{"formula": "hexagonal ordered W0.5Mo0.5O2", "sg": "P-6m2", "xc": "PBE+D3(BJ)", "atomic volume [Å³ per atom]": 11.5}
{"formula": "rhombohedral SbAs", "sg": "R3m", "xc": "DFT (PBEsol)", "atomic volume [Å³ per atom]": 24.9, "lab value": "SbAs (R-3m): volume = 25.35 Å³/atom (diffraction)"}
{"formula": "monoclinic GePb3C3Sn", "sg": "Pm", "xc": "MACE-MPA-0 (machine-learned potential)", "atomic volume [Å³ per atom]": 21.2}
{"formula": "hexagonal ScTaInC", "sg": "P-6m2", "case": "P-6m2 order with 0% unlike pairs", "xc": "DFT (PBE)", "atomic volume [Å³ per atom]": 17.1}
{"formula": "cubic TaNiSi", "sg": "F-43m", "xc": "DFT (LDA)", "atomic volume [Å³ per atom]": 14.4}
{"formula": "trigonal ordered HgS0.5Se0.5", "sg": "P3m1", "xc": "DFT (PBEsol)", "remark": "doubtful", "atomic volume [Å³ per atom]": 27.3}
{"formula": "cubic AgVO3", "sg": "Fd-3m", "xc": "SevenNet-0+D3(BJ) (machine-learned potential)", "atomic volume [Å³ per atom]": 12.3, "lab value": "AgVO3 (C2/c): volume = 14.08 Å³/atom (diffraction)"}
{"formula": "tetragonal Li2ZnCdP2", "sg": "P-4m2", "case": "-2% uniaxial strain along [100]", "xc": "CHGNet 0.3.0 (machine-learned potential)", "atomic volume [Å³ per atom]": 17.4}
{"formula": "orthorhombic MnGeTe2", "sg": "Pmmm", "xc": "DFT (PBEsol)", "atomic volume [Å³ per atom]": 24.1}
{"formula": "layered LiNbO2", "case": "-2% biaxial strain in the (11-20) plane", "xc": "DFT (PBEsol)", "atomic volume [Å³ per atom]": 9.1, "lab value": "unstrained LiNbO2 (P63/mmc): volume = 9.66 Å³/atom (diffraction)"}
{"formula": "tetragonal ordered Ta0.5Nb0.5Al3", "sg": "P4/mmm", "case": "+0.5% biaxial strain in the (001) plane", "xc": "MACE-MPA-0 (machine-learned potential)", "atomic volume [Å³ per atom]": 15.5}
{"formula": "trigonal SrAl2Ge2", "sg": "P-3m1", "xc": "DFT (PBEsol)", "atomic volume [Å³ per atom]": 22.8}